Computed values

Compound	Symmetry	lab value	Method	Band gap by QSGW with the vertex [eV]	Least direct gap by QSGW with the vertex [eV]
AlN (aluminum nitride)	F-43m	band gap 5.4 eV (zincblende, 0 K); AlN (F-43m): smallest direct gap 5.93 eV (film, spectroscopic ellipsometry)	QSGW with the vertex	5.79	6.53
Al4B6O15	R3	-	QSGW with the vertex	10.33	10.56
1T-hafnium disulfide	-	band gap 2.01 eV (CdI2-type layered hexagonal, single crystal, 300 K, optical absorption)	QSGW with the vertex	2.17	3.07